Calculated properties

1. monoclinic Li2AsPS6 (Cm, No. 8), under biaxial strain of +3% in the (100) plane, other dimensions fixed: DFT (PBE) direction-averaged hole mass mh (harmonic mean) 1.087 m0, energy relative to the unstrained structure 2.760 meV per atom, average in-plane stress (σxx + σyy)/2 (tensile > 0) 0.589 GPa
2. M'-LuTaO4 (P2/c, No. 13), +1.5% uniaxial deformation along [010]: DFT (r2SCAN) (remark: doubtful) average electron effective mass 2.15 m0
3. Ni9GaAl2 (P4/mmm), +2% uniaxial strain along [100]: DFT-LDA volume 10.6 Å^3/atom
4. MnP-type NiSi, -1% uniaxial deformation along [010]: GFN1-xTB (tight binding) (remark: doubtful: it relaxed to a cell whose proportions differ from the given one's by over 8%) volume 13.9 Å^3/atom; vs experiment: unstrained NiSi (Pnma): volume = 12.15 Å³/atom (diffraction)
5. L10 NiFe (P4/mmm, No. 123), at 3 gigapascals: DFT (PBE) magnetization M 1.61 μB/atom; vs experiment: Fe0.5Ni0.5 (alloy, Fm-3m) at ambient pressure: saturation moment per atom = 1.56 μB (single crystal, 300 K, disordered, volume magnetization)
6. monoclinic ordered Hf0.125Ti0.875N (P2/m, No. 10): DFT (PBEsol) mean Hf-site bond distance (CN = 6) 2.171 angstrom
7. trigonal SrBa2F6 (P-3m1, No. 164): DFT (PBEsol) GH 27.21 GPa, Young's modulus (Voigt–Reuss–Hill average) 71.57 GPa, second-order elastic constant C11 98.71 GPa, second-order elastic constant C12 47.24 GPa, second-order elastic constant C13 46.55 GPa
8. rhombohedral FeNi6O8 (R-3m, No. 166): PBE+U maximum atom-resolved spin moment 3.930 μ_B
9. monoclinic InCu7O4 (C2/m, No. 12): MACE-MPA-0 (machine-learned potential) (remark: without LO-TO splitting) highest optical phonon frequency at Γ 627 cm⁻¹
10. hexagonal YNi2Si (P6_3/mmc, No. 194): DFT (PBE) formation enthalpy -0.68 eV per atom
11. simple hexagonal Sn: DFT (PBEsol) theoretical density 7.324 g/cm3, mean nearest-neighbour distance 3.034 angstrom, cell parameter a 3.200 angstrom, c lattice constant 3.034 angstrom, mean Sn-site bond distance (CN = 6) 3.145 angstrom; vs experiment: Sn (phase not stated): density = 7.3 g/cm³ (293 K, higher of two allotrope values)
12. HfTiSe2Te2, sheet, +2.4% uniaxial strain in its plane, at right angles to a shortest lattice vector, other dimensions held: DFT (PBEsol) electronic DOS in a window of about ±0.2 eV centered on the Fermi energy 0.266 states/eV per atom